Compound & Symmetry & Functional & Remark & Heat of formation [eV/atom] & observed \\
\hline
Pd2SiGe & P2_1 & revPBE & doubtful: it includes the strain energy of another functional's geometry & -0.35 & - \\
Al4GaSb5 & R3m & r2SCAN meta-GGA & doubtful: it includes the strain energy of another functional's geometry & -0.25 & - \\
Al2GaInZn2O8 & C2/m & PBE+D3(BJ) & doubtful: it includes the strain energy of another functional's geometry & -2.12 & - \\
Ga3Mn6MgAs3 & P-6m2 & PET-OMat-S (machine-learned potential) & - & -0.19 & - \\
IrNbSi & Pnma & revPBE & doubtful: it includes the strain energy of another functional's geometry & -0.84 & - \\
SnGeO4 & Cmmm & RPBE & doubtful: it includes the strain energy of another functional's geometry & -1.37 & - \\
Mo4SSe4Te3 & Pm & r2SCAN meta-GGA & doubtful: it includes the strain energy of another functional's geometry & -0.60 & - \\
Li4Ag3NaS4 & P-43m & PET-OMAD-S (machine-learned potential) & - & -0.80 & - \\
Nb2Ta2PN3 & C2 & PET-MAD-S 1.6 (machine-learned potential) & - & -0.99 & - \\
CdLa2Si & Amm2 & MACE-MPA-0 (machine-learned potential) & - & -0.47 & - \\
SnCdAsP & I2_12_12_1 & DFT-LDA & - & -0.08 & - \\
NaCl-type NaBr & - & PBE+D4 & - & -1.75 & formation enthalpy = -359.9 kJ/mol (298 K, thermochemical tables) \\
Al2ZnMgSc2O8 & Imm2 & SevenNet-l3i5 (machine-learned potential) & - & -2.90 & - \\
TiW2 & Fmmm & GGA-PBE & doubtful: it includes the strain energy of another functional's geometry & 0.00 & - \\
Nb2TaN3 & R32 & r2SCAN meta-GGA & - & -1.34 & - \\
MoW3Se4S4 & Pm & LDA+SOC & doubtful: it includes the strain energy of another functional's geometry & -0.81 & - \\
Ni2PtPdGe2Si2 & Pm & GGA-PBE & doubtful: it includes the strain energy of another functional's geometry & -0.42 & - \\
tetragonal Fe2B & I4/mcm & GGA-PBEsol & - & -0.36 & formation enthalpy = -66.89 kJ/mol (powder, 298 K) \\
Al2GaCa3Sb & Imm2 & GGA-PBE & - & -0.49 & - \\
SrBa3Si4N8 & Cm & revPBE+D3(BJ) & doubtful: it includes the strain energy of another functional's geometry & -1.30 & - \\
H4MgCdO4 & C2/m & r2SCAN+rVV10 & - & -1.53 & - \\
SnSiO4 & C2 & revPBE & - & -1.93 & - \\
NbLuO4 & P2/c & SevenNet-l3i5 (machine-learned potential) & - & -3.11 & - \\
TiZrSrBaO6 & Pmm2 & GGA-PBEsol & doubtful: it includes the strain energy of another functional's geometry & -3.29 & - \\
CoNiCu & P3m1 & GGA-PBEsol & - & 0.06 & - \\
WGeSi & Amm2 & SevenNet-0 (machine-learned potential) & - & -0.20 & - \\
ZrHfSi2O8 & I-4m2 & DFT-LDA & - & -3.53 & - \\
GaInO3 & Pna2_1 & SevenNet-0 (machine-learned potential) & - & -1.68 & - \\
wurtzite CdS & P6_3mc & GGA-PBEsol & doubtful: it includes the strain energy of another functional's geometry & -0.64 & formation enthalpy = -34.5 kcal/mol (α, wurtzite, 298 K) \\
Hf3GeO8 & C2/m & SevenNet-0 (machine-learned potential) & - & -3.05 & - \\
Ni2Pd & P-3m1 & PET-OMat-S (machine-learned potential) & - & 0.06 & - \\
HfSSe & P3m1 & vdW-DF-cx & doubtful: it includes the strain energy of another functional's geometry & -1.61 & - \\